PbI2 (Pnma) | r2SCAN+rVV10 | V/N: 39 Å³ per atom; vs lab value: PbI2 (R-3m): volume = 41.84 Å³/atom (diffraction)
KBiS₂O₈ (P3̄) | r2SCAN | crystal density: 3.95 g/cm³ | E_hull (compound itself excluded from the hull): 37 meV/atom | cohesive energy per atom: 4.28 eV/atom
ReGaBi₂O₈ (Pm) | r2SCAN | V/N: 15 Å³ per atom
thallium metal (Im3̄m) | r2SCAN+rVV10 | formation energy per atom: 0.0 eV/atom
Be₂Br₃F (P3̄1m) | a learned potential, harmonic, on a structure that the potential relaxed and DFT didn't | minimum optical mode frequency at Γ from a machine-learning force field (MLFF, imaginary modes negative): 30 cm⁻¹ | MLIP highest zone-center phonon frequency without the non-analytical correction: 878 cm⁻¹ | lowest vibrational wavenumber among modes that double the unit cell (machine-learned force field, negative when imaginary): -4 cm⁻¹ | MLIP maximum phonon frequency: 958 cm⁻¹
Al₃Au₃Zr₁₀ (Fmm2) | LDA | crystal density: 8.47 g/cm³ | electronic DOS g(E_F): 1.08 per eV per atom
ordered CsI₁.₅Br₀.₅ (C2/m) | r2SCAN+rVV10 | lowest optical phonon frequency at Γ: 41 cm⁻¹ | ω_max(Γ) with LO–TO splitting: 167 cm⁻¹
GeSF₂ (Cmc2₁) | r2SCAN+D4 | crystal density: 2.96 g/cm³ | E_hull (compound itself excluded from the hull): 24 meV/atom
Re₅Mo₂SiB₂ (P4/mbm) | a learned potential, on a structure that the potential relaxed and DFT didn't | MLIP-relaxed volume (no DFT relaxation): 12.68 Å³ per atom | MLIP formation energy (MLIP-relaxed structure, no DFT relaxation): -0.179 eV/atom | machine-learned force field energy above the hull of competing phases (MLFF-optimised geometry, not optimised by DFT): 85 meV/atom
Tl2HfF6 (Fm-3m) | r2SCAN (remark: without LO-TO splitting) | ω_max(Γ): 588 cm⁻¹
Ta₅Pb₄Te₂Se₈ (R3m) | r2SCAN+rVV10 | crystal density: 9.27 g/cm³ | E_hull (compound itself excluded from the hull): 50 meV/atom | cohesive energy per atom: 4.94 eV/atom | electronic DOS g(E_F): 0.54 per eV per atom
Al₃Ga₂Mo (P6₃22) | r2SCAN | net spin moment: 0.0 μ_B/atom
BeICl (Immm), temperature: 300, bands: hse06, carriers: holes, doping: 19 | phonons at Γ and the response to a field (r2SCAN+rVV10) | total (electronic + ionic) dielectric constant passed to AMSET: 4.0 | effective polar-optical-phonon (POP) energy: 66 meV
Zr₂HfEuN₄ (R3m) | r2SCAN | net spin moment: 0.0 μ_B/atom
Mg₂NaF₅ (Cmmm) | r2SCAN | formation energy per atom: -3.6 eV/atom
Cs₂Se₂O₅ (C2/c), gap: G0W0 | the Bethe-Salpeter equation (on r2SCAN's bands, from G0W0's gap) | computed optical gap (first bright exciton, based on the G₀W₀ band gap): 4.85 eV